compound & symmetry & system & functional & volume [Å³/atom] & lab value \\
\hline
Hf2ZrGa3 & Cmmm & - & WC & 18.0 & - \\
BaN$_{2}$Ti & P4/nmm & - & SevenNet-0 (machine-learned potential) & 16.2 & - \\
MgNiP & P-6m2 & - & DFT (LDA) & 14.2 & - \\
As$_{2}$B$_{3}$Sb & I$\bar{4}$m2 & - & DFT-PBEsol & 14.9 & - \\
gamma-BrH$_{4}$N & - & - & r2SCAN+D3(BJ) & 10.8 & volume 11.70 Å³/atom (diffraction) \\
La$_{4}$Li$_{2}$Pd$_{3}$Pt$_{3}$ & I4/mmm & - & DFT-r2SCAN & 21.1 & - \\
HgMg$_{3}$S$_{4}$ & P$\bar{4}$3m & at 2 GPa & PBEsol+D3(BJ) & 22.3 & - \\
CdZn4S5 & R3m & - & r2SCAN+SOC & 20.6 & - \\
Cs$_{5}$CuO$_{2}$Te & P4/mmm & at 1 GPa & LDA+U & 33.1 & - \\
BeBrCl$_{3}$Cu$_{2}$ & Cm & -0.8% biaxial strain in the (010) plane & DFT-HSE06 & 21.9 & - \\
TlPF6 & R-3 & - & DFT-HSE06 & 16.0 & TlPF6 (Pa-3): volume 15.64 Å³/atom (diffraction) \\
GaIn$_{5}$S$_{8}$ & I$\bar{4}$ & - & DFT-HSE06 & 23.4 & - \\